First-principles data

SnNiPd2 (Pmmn); PBEsol; calculated electronic band gap: 0.00 eV
Al2LuScO6 (P-3m1); HSE06; calculated electronic band gap: 5.68 eV
orthorhombic nickel monosilicide (Pnma), +3% equibiaxial strain in (001); r²SCAN; calculated electronic band gap: 0.00 eV; vs lab value: unstrained NiSi (Pnma): band gap 0 eV (a metal, no gap)
HfSiO4 (hafnium silicate) (Cmmm); GW (G0W0 from PBE); calculated electronic band gap: 3.76 eV; vs lab value: HfSiO4 (amorphous): band gap 6.0 eV
Zr2NbScF6 (Amm2), pressurized to 1.5 GPa; HSE03; calculated electronic band gap: 0.00 eV
WTaSe4 (P-6m2); r²SCAN; calculated electronic band gap: 0.00 eV
Pb2ZrTiO6 (PZT 50/50) (P4/mmm), pressurized to 7.5 GPa; LDA; calculated electronic band gap: 2.19 eV
MoSe2 (molybdenum diselenide) (R3m), fixed MoS2 cell; HSE06; calculated electronic band gap: 1.01 eV; vs lab value: MoSe2 (3-layer polytype, R3m): optical gap 1.51 eV (nanostructure, 2 layers, photoluminescence)
BiSbSTe2 (Pm), +2.25% equibiaxial strain in (001); GLLB-SC; calculated electronic band gap: 0.36 eV
TiO2 (titanium dioxide) (P6222), [1-100], [11-20] shear strain component = +4.5%; GLLB-SC; calculated electronic band gap: 5.85 eV; vs lab value: unstrained TiO2 (I41/amd): optical gap 3.2 eV (the edge, not the first allowed direct transition, at room temperature, by optical absorption)
SiGeO4 (F-43m); GW (G0W0 from PBE); calculated electronic band gap: 7.32 eV
AlSc2N3 (Immm); HSE06; calculated electronic band gap: 1.61 eV
MgBaB8 (Pmn21), fixed CaMgB8 cell; r²SCAN; calculated electronic band gap: 0.00 eV
V2CoSe4 (C2/m), +1% [100] uniaxial strain; r²SCAN; calculated electronic band gap: 0.00 eV
Ti2Mo2S7Se (P3m1); optB88-vdW; calculated electronic band gap: 0.00 eV
TiSc2PbO6 (R32), pressurized to 9 GPa; PBE; calculated electronic band gap: 1.40 eV
Mo3WNb (Fmm2), -1% equibiaxial strain in (001); revPBE; calculated electronic band gap: 0.00 eV
α-bismuth triborate; PBE; calculated electronic band gap: 3.96 eV; vs lab value: band gap 4.55 eV (single crystal)
BaS (barium sulfide) (P63/mmc), initialized in the wurtzite phase; LDA; calculated electronic band gap: 2.26 eV; vs lab value: BaS (Fm-3m): band gap 4.0 eV
Sn2Hg2Mn (Fmmm); WC; calculated electronic band gap: 0.00 eV
SnSi4Ge5 (Cm), -3% axial strain along [001] at fixed cross-section; HSE06@PBE; calculated electronic band gap: 0.74 eV
cubic zinc telluride, +1.2% equibiaxial strain in (001); PBE0; calculated electronic band gap: 2.41 eV; vs lab value: unstrained ZnTe (F-43m): band gap 2.3 eV (300 K)
GaInP2 (R3m), fixed InGaAs2 cell; SCAN; calculated electronic band gap: 0.15 eV; vs lab value: unstrained Ga0.5In0.5P (CuPt-ordered, R3m): band gap 1.85 eV (298 K, ordered alloy, smallest gap observed)
TaNbP2 (Pc), Pc order with 75% unlike pairs; revPBE; calculated electronic band gap: 0.00 eV